First-principles data

According to r2SCAN+D3(BJ), Te2 Ti1 Zr2 (#63) has a volume per atom of 24.3 Å^3/atom.

At the DFT (r2SCAN) level, In2 K3 Rb1 Sb2 (#6) shows a lowest optical-branch frequency at the BZ center (negative for an imaginary mode) of 25.07 cm⁻¹.

According to DFT (PBEsol), Ag1 La1 Sc1 Y1 (#99) (remark: without LO-TO splitting) has a top zone-centre optical mode of 168 cm⁻¹.

At the LMBJ level, HfPbO4 (P-421m) shows a theoretical direct band gap of 2.469 eV.

At the DFT (r2SCAN) level, Ge2 Hf1 Mo1 (#166) shows a (ρλ)_ab of 16.42 10⁻¹⁶ Ω m² and a ρλ along the c-axis of 32.64 10⁻¹⁶ Ω m².

At the DFT (PBEsol) level, AlVO4 (F-43m) (remark: doubtful) shows a hole conductivity effective mass (directional harmonic mean) of 1.823 m₀.

According to HSEsol, Te1 Zr3 (#223) has a density of electronic states g(E) within roughly 0.2 eV on either side of the Fermi level of 0.914 states/eV per atom.

At the B1WC level, Ga1 In5 P4 Sb2 (#21) (+1% uniaxial strain along [010]) shows a theoretical direct band gap of 0.548 eV.

At the DFT (PBEsol) level, chalcopyrite MgSiP₂ (#122) (+1% uniaxial strain along [110]) (remark: doubtful) shows an orientationally averaged electronic relative permittivity ε_r,∞ of 8.919 and an orientationally averaged refractive index in the long-wavelength limit of 2.986. As measured, unstrained MgSiP2 (I-42d) has an electronic permittivity of 7.423 (single crystal, in the basal plane, ellipsometry).

According to DFT (LDA), P5 Ti4 (#87) has a heat of formation of -1.02 eV/atom.

At the TM level, VFeRhPt (Pmmm) (+1% uniaxial strain along [001]) (remark: doubtful) shows a magnetic moment per atom of 0.44 Bohr magnetons per atom.

At the DFT (r2SCAN) level, Cu2 Ta1 (#139) (remark: doubtful) shows an electrical resistivity at 300 K of 19.7 μΩ·cm.

At the DFT (PBEsol) level, As1 Ba1 Ca2 P1 (#99) (on the lattice of BaCa2PSb) (remark: without LO-TO splitting) shows a top zone-centre optical mode of 312 cm⁻¹.

At the HISS+SOC level, C4 V3 Zr1 (#221) (on the lattice of ZrTa3C4) shows a theoretical bandgap of 0.00 eV.

According to PET-MAD-S 1.6 (machine-learned potential), Ca1 Cd1 K2 Sb2 (#115) (+2.4% uniaxial strain along [100]) has a volume per atom of 35.2 Å^3/atom.

At the HSE06+D3 level, Mo1 Se4 W1 (#8) (at 6 GPa) shows a lowest optical-branch frequency at the BZ center (negative for an imaginary mode) of 110.0 cm⁻¹.

According to HISS+SOC, TaW2 (Cmmm) has a theoretical bandgap of 0.00 eV.

At the DFT (r2SCAN) level, Hf1 O4 Zr1 (#31) (remark: without LO-TO splitting) shows a top zone-centre optical mode of 703 cm⁻¹.

According to SevenNet-0 (machine-learned potential), La2Ni8AlSi (Immm) has a lowest optical-branch frequency at the BZ center (negative for an imaginary mode) of 54.12 cm⁻¹.

According to vdW-DF3-opt1, Hf3 O1 Zr1 (#221) has a Poisson's ratio ν_H in the Hill approximation of 0.276, an isotropic aggregate V_P of 4.580 km/s, a polycrystalline transverse sound velocity of 2.549 km/s and a Debye temperature (elastic) of 323.9 K.

At the hybrid DFT (HSE06) level, BaIrNiCu (R3m) (+1.6% biaxial strain in the (0001) plane) shows a density of electronic states g(E) within roughly 0.2 eV on either side of the Fermi level of 0.282 states/eV per atom, an average v_F of 5.248 10⁵ m/s, a strain energy per atom of 9.362 meV per atom and an average in-plane normal stress (+ tensile, − compressive) of 4.359 GPa.

According to DFT (r2SCAN), VPt3 (Pm-3m) (+3% uniaxial strain along [001]) has a lowest optical-branch frequency at the BZ center (negative for an imaginary mode) of 98.87 cm⁻¹.

According to PET-OMat-S (machine-learned potential), Mg2STe (R3m) (+1.5% shear strain between [1-100] and [0001]) has a strain energy per atom of 0.230 meV per atom and a shear stress component of 0.180 GPa.

At the DFT (PBEsol) level, BeRu3Ti4 (Im-3m) shows a volume per atom of 13.8 Å^3/atom.